We ran our DFT code (r2SCAN) on the Rh/ZnS stack on (110) germanium (ZnS thickness: 1 atomic layers) and found that its electron SBH is 0.847 eV.
In experiments on Au2Al (phase not stated), the formation enthalpy is -25 kcal/mol (298 K). We ran r2SCAN+rVV10 on Au2Al [Fm-3m, #225] and found that its ΔHf is -0.3 eV/atom.
When CoSi2-contacted silicon with the Cu-first B-type interface at a doping level of 3×10²⁰/cm³ is calculated with DFT (PBEsol), the work of separation is 2.61 J/m^2 and the energy depth of EF within the slab's own electronic bands is 0.00 eV.
When ScIrBi [I4mm, #107] is calculated with r2SCAN+rVV10, the cell volume per atom is 22 A^3/atom.
We ran r2SCAN meta-GGA on SrPt2Sb2 [P4/nmm, #129] and found that its ρ_calc is 10.23 g/cm3, its energy relative to competing phases is 2 meV atom⁻¹, its cohesive energy (E_coh) is 4.50 eV/atom and its density of states at the Fermi energy is 0.51 per eV per atom.
When Li2PdCl6 [P-1, #2] is calculated with HSE06+D3, the calculated minimum vertical gap between the valence and conduction bands is 2.65 eV, the ρ_calc is 2.97 g/cm3 and the energy relative to competing phases is 26 meV atom⁻¹.
When ScNbO4 [I-4, #82] is calculated with r2SCAN meta-GGA, the low-frequency dielectric constant is 54.
When HfNiP [Pnma] is calculated with r2SCAN meta-GGA, the ρ_calc is 10.84 g/cm3, the energy relative to competing phases is 47 meV atom⁻¹, the cohesive energy (E_coh) is 5.91 eV/atom and the density of states at the Fermi energy is 0.44 per eV per atom.
When SrSiF6 [P42/mcm] is calculated with an estimate of Eu²⁺'s light (r2SCAN+U ΔSCF and a learned potential's force constants), the est. emission FWHM (Eu²⁺, 300 K) is 120 meV.
Experiment gives PtTe2 (P-3m1) a density of 9.8 g/cm³ (CdI2 type, single crystal, slightly Pt-deficient, trace S, hydrostatic weighing). We ran r2SCAN+D4 on moncheite (PtTe2) and found that its ρ_calc is 9.91 g/cm3, its energy relative to competing phases is -81 meV atom⁻¹ and its density of states at the Fermi energy is 0.40 per eV per atom.
We ran r2SCAN meta-GGA on PbSbF5 [Pbcm, #57] and found that its cell volume per atom is 16 A^3/atom.
We ran r2SCAN meta-GGA on SrGeSi3O9 [P-6c2, #188] and found that its ΔHf is -2.9 eV/atom.
When GaSb, doped with 10^18.5 cm⁻³ Zn, grown at 700 °C with anion share 1 is calculated with VASP (PBEsol) (remark: in holes, at the solubility limit), the base-10 logarithm of the doping limit per cm³ is 20.81.
Measurements on LaCoGe (P4/nmm) find a volume of 20.60 Å³/atom (diffraction). We ran r2SCAN meta-GGA on LaCoGe [P4/nmm, #129] (spin-unpolarized) and found that its cell volume per atom is 21 A^3/atom.
We ran VASP (PBE, initial state) on H2N–Si–S–Si–Br dimers and found that its Si 2p core-level shift of the right atom is 1.18 eV.
When Ra5Sc4O11 [Cc, #9] is calculated with HSE06 hybrid DFT, the calculated minimum vertical gap between the valence and conduction bands is 3.24 eV.
When a ThTeF2(100) slab [P2_1/m, #11] is calculated with r2SCAN+rVV10, the ionisation potential from a semi-local functional is 4.74 eV and the χ (semilocal DFT) is 2.98 eV.
We ran DFT (PBE) on hcp Rh [P63/mmc] and found that its ΔHf is 0.0 eV/atom.
When a NaCl-type YTe(100) slab is calculated with DFT (PBE), the γ_surf is 0.2 J/m^2.
When AlSbO4 [I4_1md, #109] is calculated with HSE06 hybrid DFT, the calculated minimum vertical gap between the valence and conduction bands is 3.52 eV.
When NdCoAl4 [Pmma] is calculated with r2SCAN meta-GGA, the cell volume per atom is 18 A^3/atom.
We ran r2SCAN meta-GGA on ScB6S4 [R-3, #148] and found that its net spin moment is 0.0 μ_B/atom.
When Rh3TeS [R3, #146] is calculated with r2SCAN meta-GGA, the cell volume per atom is 18 A^3/atom.
We ran r2SCAN+rVV10 on KYTiO4 [P-421m] and found that its cell volume per atom is 13 A^3/atom.